crystal, space group, system, functional, remark, result, measured
Pb2VO2F5, P-1, -, PBE+U, -, a-axis length 5.995 angstrom; length of lattice vector b 7.361 angstrom; cell length c 8.202 angstrom, "a = 5.668, b = 7.349, c = 8.315 Å (single crystal, 100 K, single-crystal X-ray diffraction, on the paper's own axes)"
W2MoNbSe8, P3m1, at 4 gigapascals, PBE+D3(BJ), -, a-axis length 3.267 angstrom; cell length c 24.46 angstrom; theoretical density 8.724 g cm⁻³; mean distance to the closest neighbouring atom 2.529 angstrom; average Nb-site bond length (6 nearest neighbors) 2.553 angstrom, -
Hg3STe2, P3m1, -0.75% uniaxial strain along [0001], DFT (LDA), -, volume 30 Å3/atom, -
SnZrS2Te2, P-6m2, -, DFT-HSE06, -, theoretical electronic band gap 0.0 eV, -
KScTi2O6, I-42m, -, DFT-PBEsol, -, a-axis length 5.287 angstrom; cell length c 7.796 angstrom; theoretical density 4.202 g cm⁻³; mean distance to the closest neighbouring atom 2.040 angstrom; shortest O nearest-neighbour distance 1.949 angstrom; largest O–ligand distance in the first coordination shell 2.135 angstrom, -
AlGaP2S8, C2, -, MACE-MPA-0+D3(BJ) (machine-learned potential), -, bulk modulus B0 33 GPa, -
MnNBr, P-6m2, at 2 gigapascals, rVV10, not the ground state, net magnetic moment μ 1.3 Bohr magnetons per atom, -
InSbSe2Te, R3m, -, PBE+D3(BJ), without LO-TO splitting, highest optical phonon frequency at Γ 186 cm⁻¹, -
TaNb4C5, C2/m, -, PET-OMat-S (machine-learned potential), without LO-TO splitting, highest optical phonon frequency at Γ 626 cm⁻¹, -
ZrPCl, P3m1, -2.4% isotropic strain within the (0001) plane, PET-OMAD-S+D3(BJ) (machine-learned potential), -, lowest zone-center optical phonon frequency (negative if imaginary) 150.5 cm⁻¹, -
iron diiodide, P-3m1, -, DFT-PBE, -, DOS near EF (about ±0.2 eV) 1.009 states/eV per atom; mean magnitude of the group velocity on the Fermi surface 1.107 10⁵ m/s; degree of spin polarisation around EF -99.28 %; largest single-site spin moment (m_max) 3.387 μB, ordered moment 3.7 μB (for Fe)
KTlH2O2, Amm2, at 6 gigapascals, PET-OMat-S (machine-learned potential), -, volume 13 Å3/atom, -
famatinite Cu3SbS4, -, +2% isotropic strain within the (001) plane, DFT-r2SCAN, -, volume 20 Å3/atom, unstrained Cu3SbS4 (I-42m): volume 19.49 Å³/atom (diffraction)
Ti2Ga, P63/mmc, -, DFT-PBE, -, c-axis resistivity–mean free path product 6.266 10⁻¹⁶ Ω m², -
HfGeSi4N8, Pm, +0.75% [010] uniaxial strain, DFT-PBEsol, -, volume 12 Å3/atom, -
niobium(IV) sulfide, -, "free-standing 2D crystal, in the HfS2 lattice", PW91, -, DOS near EF (about ±0.2 eV) 0.929 states/eV per atom, -
ThCu2Si2, I4/mmm, -, DFT (LDA), -, DOS near EF (about ±0.2 eV) 0.290 states/eV per atom, -
YMnSi, P4/nmm, -, RPBE, -, net magnetic moment μ 0.7 Bohr magnetons per atom, -
Li2SbNbO6, R-3, "under uniaxial strain of +1.5% in the [0001] direction, other dimensions fixed", DFT-PBEsol, -, lowest zone-center optical phonon frequency (negative if imaginary) 137.3 cm⁻¹, -
spinel MgGa2O4, Fd-3m, "-3% biaxial strain in the (001) plane, other dimensions held", DFT-PBEsol, -, theoretical electronic band gap 3.7 eV, -
Cd3Al5, P2/m, -, LAK, -, DOS near EF (about ±0.2 eV) 0.331 states/eV per atom, -
TmSmNi17, R3m, -, DFT-PBE, -, a-axis length 8.266 angstrom; cell length c 12.03 angstrom, -
ZrMoTe4, P-6m2, -, r2SCAN+rVV10, -, theoretical density 6.834 g cm⁻³; mean distance to the closest neighbouring atom 2.819 angstrom; a-axis length 3.732 angstrom; cell length c 14.05 angstrom; average Te-site bond length (3 nearest neighbors) 2.819 angstrom, -
Ni8Ge3Si5, Cm, -, DFT-r2SCAN, -, DOS near EF (about ±0.4 eV) 0.268 states/eV per atom, -